Computed values

alpha-cristobalite GeO2 by PBE → average volume per atom 15.8 A^3/atom [experiment: GeO2 (P42/mnm): volume = 9.23 Å³/atom (diffraction)]
3C-AlN (110), 7.7-Å-thick slab by PBE+D3 → computed minimum direct energy gap 2.582 eV [experiment: AlN (F-43m): smallest direct gap = 5.93 eV (film, spectroscopic ellipsometry)]
HfVB2 (100) [Pmn21], 9.2-Å-thick slab by r2SCAN+SOC → work function φ 3.81 eV
YTeF (100) [P4/nmm], 10.1-Å-thick slab by PET-MAD-S 1.6 (machine-learned potential) → γ_surf 0.70 J/m²